Calculations on ZrSiS (P4/nmm) with revPBE yield a bulk modulus B0 of 120 GPa. Experiment gives ZrSiS (P4/nmm) a bulk modulus of 141 GPa (tetragonal PbFCl-type, high-pressure synchrotron XRD).

With r2SCAN0, we obtain for AsSeI (P21/c) (on the r2SCAN+rVV10 structure) a calculated electronic band gap of 2.9 eV.